[r2SCAN0] hcp Mg in P63/mmc, #194: lattice parameter a = 3.188 Å, lattice parameter c = 5.124 Å; vs expt.: a = 3.21 Å (hex)
[B3LYP] rock-salt EuS: lattice parameter a = 6.050 Å; vs expt.: a = 5.968 Å
[RPBE] grossular garnet Al2Ca3Si3O12: lattice parameter a = 12.077 Å; vs expt.: a = 11.855 Å (grossular garnet, single crystal, neutron and X-ray diffraction)
[LDA] Sr2SnS3F2 in Pnma: lattice parameter a = 5.814 Å, b = 18.560 Å, lattice parameter c = 5.788 Å; vs expt.: a = 5.936, b = 18.842, c = 5.949 Å (diffraction, on the paper's own axes)
[HSEsol] L12 Pt3Tm: lattice parameter a = 4.011 Å; vs expt.: a = 4.042 Å (ordered Cu3Au type)
[optB86b-vdW] L12 Pd3Sn in Pm-3m: lattice parameter a = 4.005 Å; vs expt.: a = 3.97 Å (cubic (fcc))
[r²SCAN] NbPt3 in P21/m: lattice parameter a = 4.903 Å, b = 5.577 Å, lattice parameter c = 9.352 Å, unit-cell angle β = 100.65 degrees; vs expt.: b = 5.537 Å (on the paper's own axes)
[revPBE] Co3CeB2 in P6/mmm, #191: lattice parameter a = 5.061 Å, lattice parameter c = 3.035 Å; vs expt.: a = 5.061, c = 3.038 Å (diffraction)
[SCAN] B20 MnSi in P213, #198: lattice parameter a = 4.545 Å; vs expt.: a = 4.557 Å (cubic)
[OFR2] NaMgF3 in Pnma: lattice parameter a = 5.466 Å, b = 7.600 Å, lattice parameter c = 5.311 Å; vs expt.: a = 5.49, b = 7.668, c = 5.362 Å (diffraction, on the paper's own axes)
[vdW-DF-cx] Ba2B6O13H4 in P21, #4: lattice parameter a = 6.805 Å, b = 8.716 Å, lattice parameter c = 8.419 Å, unit-cell angle β = 100.77 degrees
[r²SCAN] AuI in P42/ncm: lattice parameter a = 4.398 Å, lattice parameter c = 14.343 Å; vs expt.: a = 4.35 Å (AuI type, tetragonal)
[MS2] C15 Ir2Ho: lattice parameter a = 7.457 Å; vs expt.: a = 7.503 Å (diffraction)
[r2SCAN+rVV10] gamma-AlLiO2: lattice parameter a = 5.144 Å, lattice parameter c = 6.232 Å; vs expt.: a = 5.169, c = 6.267 Å (γ)
[B3LYP] geversite (PtSb2): lattice parameter a = 6.599 Å; vs expt.: a = 6.44 Å (pyrite type)
[revPBE] Mn2SrAs2 in P-3m1, #164: lattice parameter a = 4.288 Å, lattice parameter c = 7.334 Å; vs expt.: a = 4.306, c = 7.315 Å (X-ray diffraction)